Calculated properties

Calculations on orthorhombic La2AlSi (space group Amm2, No. 38) with DFT-PBEsol (remark: without LO-TO splitting) yield a highest Γ-point phonon frequency of 342 cm^-1.

With vdW-DF2, we obtain for Cs2PbH4 (space group I4/mmm) (remark: without LO-TO splitting) a highest Γ-point phonon frequency of 832 cm^-1.

Calculations on Cu2CdTiS2Se2 (space group Fmm2) with DFT-PBEsol (remark: without LO-TO splitting) yield a highest Γ-point phonon frequency of 399 cm^-1.

With PET-OMat-S (machine-learned potential), we obtain for Mn4GaAl (space group Cmmm) (-3.6% biaxial strain in the (001) plane, other dimensions held) (remark: without LO-TO splitting) a highest Γ-point phonon frequency of 424 cm^-1.

With DFT-PBEsol, we obtain for tetragonal Pb2SSe (space group I4_1/amd, No. 141) (remark: without LO-TO splitting) a highest Γ-point phonon frequency of 178 cm^-1.

With DFT (r2SCAN), we obtain for monoclinic In2TiF6 (space group C2/m, No. 12) (+4.5% shear strain between [001] and [010]) (remark: doubtful: it relaxed to a cell whose proportions differ from the given one's by over 8%; without LO-TO splitting) a highest Γ-point phonon frequency of 595 cm^-1.

Calculations on tetragonal Pt2AuCu3 (space group P4/mmm, No. 123) with optPBE-vdW (remark: without LO-TO splitting) yield a highest Γ-point phonon frequency of 192 cm^-1.

Calculations on monoclinic AuAlS2 (space group C2/c, No. 15) (-0.75% biaxial strain in the (001) plane) with DFT (r2SCAN) (remark: without LO-TO splitting) yield a highest Γ-point phonon frequency of 454 cm^-1.

With PET-OMat-S+D3(BJ) (machine-learned potential), we obtain for rhombohedral TiSi4C5 (space group R3m, No. 160) (remark: without LO-TO splitting) a highest Γ-point phonon frequency of 897 cm^-1.

Calculations on cubic Mn2RhIn (space group F-43m, No. 216) with PET-OMat-S (machine-learned potential) (remark: not the ground state; without LO-TO splitting) yield a highest Γ-point phonon frequency of 214 cm^-1.

With DFT-PBEsol, we obtain for tetragonal ScZrRuCu (space group P4mm, No. 99) (remark: without LO-TO splitting) a highest Γ-point phonon frequency of 279 cm^-1.

With r2SCAN+D3(BJ), we obtain for monoclinic TiSn3Se8 (space group P2/m, No. 10) (remark: without LO-TO splitting) a highest Γ-point phonon frequency of 276 cm^-1.

With DFT-PBEsol, we obtain for CuAu-ordered CuGaS2 (space group P-4m2) (remark: without LO-TO splitting) a highest Γ-point phonon frequency of 338 cm^-1. As measured, CuGaS2 (chalcopyrite, I-42d) has a highest zone-centre phonon of 372 cm⁻¹ (Raman spectroscopy).

Calculations on cubic Ag3SbO4 (space group P-43n, No. 218) (+1% uniaxial strain along [110]) with DFT (r2SCAN) (remark: without LO-TO splitting) yield a highest Γ-point phonon frequency of 678 cm^-1.

Calculations on orthorhombic La2BiSb2 (space group Immm, No. 71) with DFT (r2SCAN) (remark: without LO-TO splitting) yield a highest Γ-point phonon frequency of 141 cm^-1.

With SevenNet-l3i5 (machine-learned potential), we obtain for monoclinic scheelite VBiO4 (remark: without LO-TO splitting) a highest Γ-point phonon frequency of 776 cm^-1. Experimentally, it has a highest zone-centre phonon of 826 cm⁻¹ (monoclinic scheelite (clinobisvanite), powder, Raman spectroscopy).

Calculations on MgGa2SiO6 (space group I4/m) with DFT-PBEsol (remark: without LO-TO splitting) yield a highest Γ-point phonon frequency of 1192 cm^-1.

Calculations on B20 ReSi with DFT (r2SCAN) (remark: without LO-TO splitting) yield a highest Γ-point phonon frequency of 447 cm^-1.

With DFT (r2SCAN), we obtain for ZrAuGa (space group F-43m) (remark: without LO-TO splitting) a highest Γ-point phonon frequency of 196 cm^-1.

Calculations on cubic perovskite SrFeO3 (space group Pm-3m, No. 221) (+3% biaxial strain in the (110) plane, other dimensions held) with DFT (r2SCAN) (remark: without LO-TO splitting) yield a highest Γ-point phonon frequency of 494 cm^-1. When unstrained SrFeO3 (cubic perovskite, Pm-3m) is measured, the highest zone-centre phonon is 559 cm⁻¹ (300 K, far-infrared ellipsometry).

Calculations on tetragonal Pt2AuCu (space group P4/mmm, No. 123) (on the lattice of Ni2AuCu) with EAM (force field) (remark: without LO-TO splitting) yield a highest Γ-point phonon frequency of 240 cm^-1.

Calculations on rhombohedral LuNiF6 (space group R-3, No. 148) with DFT-PBEsol (remark: without LO-TO splitting) yield a highest Γ-point phonon frequency of 586 cm^-1.

Calculations on tetragonal Ag2CdI4 (space group I-42m, No. 121) (-2.4% biaxial strain in the (100) plane) with PET-OMat-S (machine-learned potential) (remark: without LO-TO splitting) yield a highest Γ-point phonon frequency of 137 cm^-1.

With DFT (r2SCAN), we obtain for orthorhombic Mg4SnTe5 (space group Immm, No. 71) (remark: without LO-TO splitting) a highest Γ-point phonon frequency of 236 cm^-1.

With DFT-PBEsol, we obtain for orthorhombic Hf3ZrN4 (space group Pmm2, No. 25) (remark: without LO-TO splitting) a highest Γ-point phonon frequency of 657 cm^-1.

With hybrid DFT (HSE06), we obtain for orthorhombic Nb5Pb3 (space group Cmmm, No. 65) (remark: without LO-TO splitting) a highest Γ-point phonon frequency of 229 cm^-1.

Calculations on AlB2-type ScB2 (-1.5% uniaxial strain along [0001]) with DFT (LDA) (remark: without LO-TO splitting) yield a highest Γ-point phonon frequency of 782 cm^-1.

With hybrid DFT (HSE06), we obtain for tetragonal Zn4SeSPo2 (space group I-4, No. 82) (+1% uniaxial strain along [110]) (remark: without LO-TO splitting) a highest Γ-point phonon frequency of 274 cm^-1.

With MACE-MPA-0 (machine-learned potential), we obtain for tetragonal LaPdGa2Si (space group I4mm, No. 107) (remark: without LO-TO splitting) a highest Γ-point phonon frequency of 297 cm^-1.

With DFT (r2SCAN), we obtain for L12 TiCo3 (-2.4% biaxial strain in the (111) plane) (remark: doubtful; without LO-TO splitting) a highest Γ-point phonon frequency of 327 cm^-1.

Calculations on cubic Pt7Ni (space group Fm-3m, No. 225) with DFT-PBEsol (remark: without LO-TO splitting) yield a highest Γ-point phonon frequency of 214 cm^-1.

With DFT (r2SCAN), we obtain for tetragonal CdSn3Se4 (space group P4/mmm, No. 123) (+1.5% shear strain between [100] and [001]) (remark: without LO-TO splitting) a highest Γ-point phonon frequency of 148 cm^-1.